Calculated properties

hybrid DFT (HSE06) gives phenakite-type dilithium molybdate a Debye temperature of 356 K.
hybrid DFT (HSE06) gives face-centered cubic iridium a Debye temperature of 464 K. As measured, Ir (Fm-3m) has a Debye temperature of 420 K (cubic).
PBE0 gives bcc tungsten a Debye temperature of 411 K. As measured, it has a Debye temperature of 400 K (bcc).
HSE06+D3 predicts that rhombohedral bismuth(III) telluride has a Debye temperature of 185 K. In experiments on it, the Debye temperature is 155.5 K.
r2SCAN0 predicts that hafnium indium carbide MAX phase (P6₃/mmc, no. 194) has a Debye temperature of 399 K. In the lab, Hf2InC (P63/mmc) shows a Debye temperature of 330 K (211 MAX phase, calorimetric).
r2SCAN0 gives YAB (yttrium aluminum borate) a Debye temperature of 809 K. In the lab, it shows a Debye temperature of 820 K (calorimetric, approximate, from specific heat at 1.5-25 K).
r2SCANh predicts that CdO (cadmium(II) oxide) (Fm-3m, no. 225) has a Debye temperature of 370 K. Experimentally, CdO (Fm-3m) has a Debye temperature of 255 K (NaCl structure, diffraction, neutral-atom scattering factors, X-ray Debye-Waller factors).
r2SCANh gives half-Heusler CoSbZr (F-43m, no. 216) a Debye temperature of 416 K. Measurements on it find a Debye temperature of 392 K (polycrystal, from elastic constants, from speeds of sound).
B3LYP gives NaCl-type lanthanum nitride a Debye temperature of 408 K. When it is measured, the Debye temperature is 300 K (B1, calorimetric, computed per mole of metal atoms, not per mole of all atoms, low-temperature specific heat).
hybrid DFT (HSE06) gives cubic CoSe2 (Pa-3) a Debye temperature of 350 K. In the lab, it shows a Debye temperature of 345 K (calorimetric, low-temperature specific heat).
PBE0 predicts that zinc-blende BP (F-43m) has a Debye temperature of 1105 K. Experimentally, BP (F-43m) has a Debye temperature of 982 K.
r2SCANh gives beta-brass (CuZn) a Debye temperature of 321 K. Experiment gives it a Debye temperature of 299 K.